Computed values

r2SCAN run on CsHBrI (Pm) finished: computed band gap = 4.5 eV
HSE06 run on Ga3AlAs2Sb2 (Pmm2), under biaxial strain of -0.8% in the (100) plane finished: computed band gap = 0.8 eV
HSE06 run on CdZnSSe (P3m1) finished: computed band gap = 1.9 eV [measured: Cd0.5Zn0.5S0.5Se0.5 (wurtzite, P63mc): band gap = 2.45 eV (film, 300 K, optical transmission)]
r2SCAN run on D022 tantalum trialuminide, shear strain of +2.25% between the [100] and [001] directions finished: computed band gap = 0.0 eV [measured: unstrained TaAl3 (I4/mmm): band gap = 0 eV (metallic, no gap)]
HISS+SOC run on In3SbTe2 (Immm), at 1.5 GPa finished: computed band gap = 0.0 eV
HSE06 run on AuNi2Sn (P4/mmm) finished: computed band gap = 0.0 eV
HSE06 run on BaNa2Y (P4/mmm) (remark: doubtful: it relaxed to a cell whose proportions differ from the given one's by over 8%) finished: computed band gap = 0.0 eV
r2SCAN0 run on LiBSe2 (I-42d), at p = 4.5 GPa finished: computed band gap = 3.4 eV